Crystal; Symmetry; System; experimental value; Functional; Remark; Result
VMnAl2; P4/mmm; -; -; hybrid DFT (HSE06); doubtful; "elastic stiffness coefficient c44 103.5 GPa; νH 0.225; longitudinal sound velocity vl (polycrystalline) 6.777 km s⁻¹; polycrystalline shear wave velocity 4.038 km s⁻¹; elastic Debye temperature θD 546.2 K"
WAu5; P-62m; +2.4% biaxial strain in the (0001) plane; -; EAM (force field); -; average volume per atom 18 Å³ per atom
LiMn2Rh3; P4/mmm; -; -; PET-OMat-S (machine-learned potential); -; "shear modulus (VRH average) 65.72 GPa; Young's modulus (Voigt–Reuss–Hill average) 171.0 GPa; elastic stiffness coefficient c11 207.8 GPa; elastic stiffness coefficient c12 120.3 GPa; elastic stiffness coefficient c13 108.1 GPa; elastic stiffness coefficient c33 199.7 GPa"
Tl2Se5; C2/m; -; -; PET-MAD-S 1.6 (machine-learned potential); -; enthalpy of formation -0.2 eV per atom
cubic silver phosphate; -; -; volume = 13.68 Å³/atom (diffraction); BEEF-vdW; -; average volume per atom 15 Å³ per atom
Zn2GeO4 (zinc germanate); R-3; -1% [0001] uniaxial strain; unstrained Zn2GeO4 (R-3): volume = 13.41 Å³/atom (diffraction); PET-OMAD-S+D3(BJ) (machine-learned potential); -; average volume per atom 13 Å³ per atom
SrCdSCl2; P2/m; -; -; r²SCAN+rVV10; -; average electron effective mass 0.28 mₑ
FePd5Sb; P4/mmm; -; -; DFT (r2SCAN); -; "electronic DOS in a window of about ±0.4 eV centered on the Fermi energy 0.392 states/eV per atom; maximum spin magnetic moment on a single atom 3.576 μB"